Calculations on Lu3Sc2Ga3O12 [Ia-3d] with r2SCAN, of the electrons alone, at long wavelengths yield an optical index n of 1.988 and a birefringence Δn of 0.000. Calculations on pyrite-type PtP2 [Pa-3] with DFT (r2SCAN) yield a bulk elastic modulus of 192 GPa. With DFT (r2SCAN), we obtain for the Pt8Ag(2-1-12) surface [P-31m] a WF of 5.33 eV. With hybrid DFT (HSE06), we obtain for Ba2Fe2O5 [P4/mmm] a calculated minimum direct energy gap of 2.59 eV, a crystallographic density Dx of 6.05 g/cm3 and an energy above the convex hull of competing phases of 64 meV atom⁻¹. With DFT (r2SCAN), we obtain for the LaIr2B2(010) surface [Fddd] a WF of 3.97 eV. With r2SCAN+rVV10, we obtain for the (01-1) surface of (C3AsN3F8)3(C3AsN3IF7) [P1] a γ_surf of 0.12 J/m^2. Calculations on Ba6In2Al10O23(O2) [C2] with derived from HSE06, and from the study of self-trapping (r2SCAN, with the carrier's self-interaction removed), with any spin-orbit correction yield a calculated band gap (including any spin-orbit correction) minus the self-trapped hole level depth of 1.61 eV. With a hydrogen-like model (on r2SCAN's band mass), we obtain for the point defect H(i) in OsGaAl [Fdd2] (remark: a hydrogen-like estimate) a donor energy level below the bottom of the conduction band of 0.01 eV and a deepest defect level measured from the nearest band edge of 0.01 eV. With r2SCAN+U, we obtain for MgNiP2O7 [C2] a ΔEf of -2.48 eV/atom. Calculations on ZrTa2AlC2 [P63/mmc] with DFT (r2SCAN) yield a bulk elastic modulus of 209 GPa. With DD-r2SCANH with spin-orbit coupling, we obtain for LiTaN2 [R-3m] a DD-r2SCANH minimum direct gap minus fundamental gap of 0.73 eV. With DFT (r2SCAN), we obtain for the CaCuN(001) surface [P42/mmc] a γ_surf of 1.33 J/m^2. Experiment gives NaBiS2 (alloy, Fm-3m) a band gap of 1.4 eV (nanostructure, optical absorption). With r2SCAN+rVV10, we obtain for NaBiS2 [P41212] a calculated bandgap of 1.32 eV. With DFT (r2SCAN), we obtain for Ru2AlAs [P21] a magnetic moment per atom of 0.00 μB per atom. Calculations on the neutral point defect v(In) in tetragonal TlInTe2 (under indium-rich conditions) with DFT (r2SCAN) yield an E_form of 3.00 eV. With DFT (r2SCAN), we obtain for LiAlTa2Nb2O12 [C2/m] an average volume per atom of 11.0 Å³/atom. With DFT (r2SCAN), we obtain for La2Th6PaS10 [C2/m] a ΔEf of -2.10 eV/atom. With DFT (r2SCAN), we obtain for TiCuAg2 [P4/nmm] an average volume per atom of 15.8 Å³/atom. Calculations on the La2RuN3(103) surface [Immm] with DFT (r2SCAN) yield a γ_surf of 1.38 J/m^2. With DFT (r2SCAN), we obtain for the La3Al2O7(103) surface [I4/mmm] a WF of 2.09 eV. Calculations on AlZr3Ge2Te3 [Pmmn] with r2SCAN+rVV10 yield an average volume per atom of 21.7 Å³/atom. Calculations on Ba2CoSbO6 [Amm2] with r2SCAN+U yield an average volume per atom of 13.6 Å³/atom. With DFT (PBEsol), we obtain for La4IrCd6Sn6 [Im-3m] a ΔEf of -0.53 eV/atom. Calculations on As2TeSe2 [C2/m] with r2SCAN+rVV10 yield a modulus of elasticity in shear of 18 GPa and a tensile modulus of 45 GPa.